DFT results

RuO2 (ruthenium oxide) in P42/mnm by HSEsol → formation energy -1.15 eV per atom; vs experiment: formation enthalpy -72.8 kcal/mol (298 K)
InYBa2Se5 in Cmc21 by DFT-r2SCAN → formation energy -1.93 eV per atom
rock salt potassium iodide by DFT-r2SCAN → static dielectric constant 5.0; vs experiment: static permittivity 5.1 (cubic)
trirutile cobalt(II) tantalate by B3LYP → spin moment of Co 2.62 μB
cubic thallium manganese trichloride by revTPSS (remark: in its own antiferromagnetic order) → magnetic moment 0.00 μB per atom
sanbornite (barium disilicate) by revPBE → calculated least direct gap 5.09 eV
CaNb2O6 (calcium metaniobate) in Pbcn, at the r²SCAN equilibrium geometry by r2SCAN with independent particles and G0W0's gap, at 589 nm → refractive index 2.10, birefringence 0.0710; vs experiment: refractive index 2.19 (fersmite, at 589 nm, greatest principal value, natural mineral, about 6 wt% rare-earth oxides and 2 wt% TiO2)
L12 Au3Pd by HSEsol → lattice constant a 4.024 Å
rock salt silver(I) chloride by vdW-DF2 → elastic constant C33 50.9 GPa, elastic constant C44 7.0 GPa, elastic constant C66 7.0 GPa; vs experiment: C44 6.24 GPa (NaCl type, single crystal, 300 K, adiabatic)
CsCl-type thallous bromide in Pm-3m by RPBE → longitudinal speed of sound 1.68 km/s, transverse speed of sound 0.764 km/s, Debye temperature 66.6 K; vs experiment: longitudinal speed of sound 2.139 km/s (CsCl type, single crystal, 300 K, Hill average of single-crystal constants, ultrasonic pulse), transverse speed of sound 1.096 km/s (CsCl type, single crystal, 298 K, Hill average of single-crystal constants, ultrasonic pulse), Debye temperature 115 K (from elastic constants)
perovskite YTiO3 in Pnma by B3LYP → isotropic shear modulus 65.1 GPa, isotropic Young's modulus 173 GPa, isotropic Poisson's ratio 0.331, elastic constant C11 295 GPa, elastic constant C12 154 GPa, elastic constant C13 146 GPa
GdCd4O10B3 in Cm by vdW-DF2 → lattice constant a 8.137 Å, lattice constant b 16.199 Å, lattice constant c 3.613 Å, cell angle β 100.17 degrees
VAgRb2S4 in Fddd by rVV10 → lattice constant a 5.855 Å, lattice constant b 13.296 Å, lattice constant c 22.877 Å; vs experiment: a = 5.82, b = 13.359, c = 23.184 Å (diffraction, on the paper's own axes)
body-centered cubic vanadium metal by rev-vdW-DF2 → isotropic shear modulus 27.6 GPa, isotropic Young's modulus 78.8 GPa, isotropic Poisson's ratio 0.431, elastic constant C11 274 GPa, elastic constant C12 147 GPa, elastic constant C13 147 GPa; vs experiment: shear modulus 48.1 GPa (bcc, polycrystal), Young's modulus 128 GPa (bcc, 298 K), Poisson's ratio 0.36 (commercial-purity metal), C11 228.7 GPa (bcc, 298 K), C12 119 GPa (single crystal, 300 K)
dioptase (CuSiO3·H2O) by revTPSS → spin moment of Cu 0.66 μB
gahnite (zinc aluminate) by r2SCAN+D3 → elastic constant C33 310 GPa, elastic constant C44 150 GPa, elastic constant C66 150 GPa; vs experiment: C44 139 GPa (spinel, single crystal, 298 K, Brillouin scattering)